Calculated properties

formula & space group & case & theory & remark & result & measured \\
\hline
tetragonal Mg3BN3 & P4/mmm & started as P4/mmm & HSE06 hybrid DFT & - & electron band mass 0.31 m0 & - \\
tetragonal AlCs2Cl5 & P4/mmm & - & DFT (PBEsol) & doubtful & hole effective mass (harmonic mean over directions) 1.699 m0 & - \\
vulcanite CuTe & - & - & HSE06+D3(BJ) & - & min. optical phonon freq. at Γ (imag. as negative) 69.46 cm^-1 & - \\
rhombohedral BiCa2ScO6 & R3 & - & SevenNet-0 (machine-learned potential) & - & single-crystal elastic constant C44 59.97 GPa; Poisson's ratio (Voigt–Reuss–Hill average) 0.296; longitudinal sound velocity vl (polycrystalline) 6.100 km/s; polycrystalline transverse sound velocity 3.281 km/s; Debye temperature from elastic wave velocities 455.0 K & - \\
cubic BeO & F-43m & - & r²SCAN0 & - & V/N 7 Å^3/atom & BeO (P63mc): volume = 6.90 Å³/atom (diffraction) \\
cubic CuNi7 & Fm-3m & on the lattice of Pd7Cu & r2SCAN meta-GGA & - & net spin moment 0.7 μB per atom & - \\
SrPt2ZnMg & I-4m2 & - & r2SCAN meta-GGA & - & theoretical band gap Eg 0.0 eV & - \\
SnF2 & C2/m & - & r²SCAN+rVV10 & - & theoretical density 5.739 g/cm³; mean distance to the closest neighbouring atom 2.239 Å; a-axis lattice constant 13.48 Å; lattice parameter b 3.672 Å; unit-cell parameter c 6.146 Å; lattice parameter β (conventional cell) 116.6 deg & SnF2 (monoclinic, C2/c): density = 4.85 g/cm³ \\